Computed values

Formula	Space group	Case	experimental value	Method	Theoretical bandgap energy [eV]
ZnLiRbF₆	#149	-1.5% uniaxial deformation along [0001]	-	r²SCAN	0.0
Zn₃Au₃Mg₂	#38	-	-	vdW-DF2	0.0
Al₃Ga₂N₅	#44	external pressure of 15 GPa	Al3Ga2N5 (alloy, P63mc): band gap = 5.0 eV (film, 10 K, band-edge photoluminescence peak)	rMGGAC	4.0
Pb₃NbTi₂Mg₆	#12	-	-	HISS	0.0
In2Ga2NP2As	Pmm2	-	-	HSE06	0.0
AlYP₂	#156	-	-	r²SCAN	1.7
Pt₂Te₂ClF₃	#1	-	-	GAM	1.4
Ti3PbB	Pm-3m	-	-	HSE06	0.0
Au₂Ni₂La₃	#12	-	-	r2SCAN-L	0.0
Al₂Mn₄ScLaMg₂	#21	-	-	LDA	0.0
Mo₃Ta₂C₂N₃	#156	-	-	r2SCAN+SOC	0.0
GaScO₃	#54	-	-	HSEsol+SOC	5.4